Computed values

## GeBi2Sb2S7 (P3m1)
DFT (LDA) results
E_f: -0.4 eV atom⁻¹

## CrPt₁₂ (Im3̄)
SevenNet-l3i5 (machine-learned potential) results
remark: not the ground state
E_f: -0.1 eV atom⁻¹

## FrKNaAs (P3̄m1)
DFT-r2SCAN results
atomic volume: 40 Å³ per atom

## beta-indium monoselenide (P6₃/mmc), external pressure of 1 GPa
evGW0@PBEsol results
computed band gap: 1.2 eV
measured: InSe (P63/mmc): band gap 1.34 eV (as the energy of the lowest free exciton, at 17 K, by optical absorption, on a single crystal)

## BaCa₅Ir₂O₁₂ (P1)
DFT-r2SCAN results
crystal density: 5.178 g/cm³
average nearest-neighbor distance: 2.066 angstrom
unit-cell parameter a: 6.620 angstrom
cell length b: 6.657 angstrom
lattice parameter c: 6.666 angstrom
mean distance between the barium site and the 6 closest atoms: 2.562 angstrom

## Pb₃ZnS₄ (P4̄3m), at the lattice parameters of Pb₃ZnSe₄
HSEsol results
strong-absorption onset (α = 10 μm⁻¹): 2.392 eV
reflectivity R(λ = 589 nm): 26.11 %
optical constant n at 589 nm: 3.087
optical extinction coefficient at a wavelength of 589 nm: 0.076
optical constant n at 193 nm: 1.040
optical extinction coefficient at a wavelength of 193 nm: 1.238

## CsZn₂I₅ (C2)
DFT-HSE06 results
E_f: -1.1 eV atom⁻¹

## TiGeO₄ (I4̄)
DFT-PBEsol results
C33: 39.90 GPa
C44: 4.16 GPa
νH: 0.155
longitudinal acoustic velocity (polycrystalline average): 3.056 km s⁻¹
Debye temperature from elastic wave velocities: 232.8 K

## HfSnSe₄ (P3̄m1), +2% equibiaxial strain in (0001)
PET-OMAD-S+D3(BJ) (machine-learned potential) results
E(ε) − E(0): 7.335 meV atom⁻¹
half-trace of the in-plane stress tensor (compression negative): 2.384 GPa

## MgInGaSiO₆ (R3)
DFT-r2SCAN results
harmonic average of the effective mass of holes over crystal directions: 1.769 m₀

## Sc4IrPt2Zn (R-3m)
BEEF-vdW results
atomic volume: 18 Å³ per atom

## V3RhGaTe8 (R3m)
DFT-r2SCAN results
net magnetization: 0.4 μB per atom

## Y4SeTe5 (C2/m)
DFT-PBEsol results
crystal density: 5.547 g/cm³
average nearest-neighbor distance: 2.967 angstrom
unit-cell parameter a: 18.48 angstrom
cell length b: 4.211 angstrom
lattice parameter c: 8.501 angstrom
cell angle beta (conventional cell): 103.8 deg

## Sr2FeIr4Ge3 (P-4m2), +0.75% uniaxial strain along [110]
DFT-PBEsol results
atomic volume: 18 Å³ per atom

## IrSn2 (Fm-3m)
vdW-DF-C09 results
atomic volume: 22 Å³ per atom
measured: volume 21.22 Å³/atom (diffraction)

## MgCd₂Hg₂Se₅ (I4̄m2)
DFT-HSE06 results
unit-cell parameter a: 4.331 angstrom
lattice parameter c: 30.54 angstrom
crystal density: 6.060 g/cm³
average nearest-neighbor distance: 2.640 angstrom

## C₄H₉NO₄Se (Pc), external pressure of 1.5 GPa
HSE06+D3(BJ) results
atomic volume: 9 Å³ per atom

## Cs3AsF6 (Fm-3m)
DFT-HSE06 results
computed smallest valence-to-conduction band gap at the same k-point: 5.716 eV

## In₃Ga₂P₂As₃ (Imm2), -3.6% equibiaxial strain in (010)
DFT-HSE06 results
unit-cell parameter a: 3.973 angstrom
cell length b: 4.248 angstrom
lattice parameter c: 28.31 angstrom
crystal density: 5.355 g/cm³
average nearest-neighbor distance: 2.465 angstrom
shortest bond length from P to its first coordination sphere: 2.364 angstrom

## Zn₃BeN₂O (P4/mmm)
DFT-r2SCAN results
bulk modulus B0: 156 GPa

## Zr4Mo4SiGe3 (Pm)
DFT-r2SCAN results
atomic volume: 17 Å³ per atom

## Y₃TiN (Pm3̄m)
DFT-PBEsol results
remark: doubtful
atomic volume: 22 Å³ per atom

## Pb₂FeWO₆ (Fm3̄m)
DFT-r2SCAN results
net magnetization: 0.4 μB per atom

## carbon diselenide (P4₂/mnm), at a pressure of 4 GPa, P41212 starting geometry
RPA@r²SCAN results
enthalpy relative to the P42/mnm phase: 8.84 meV atom⁻¹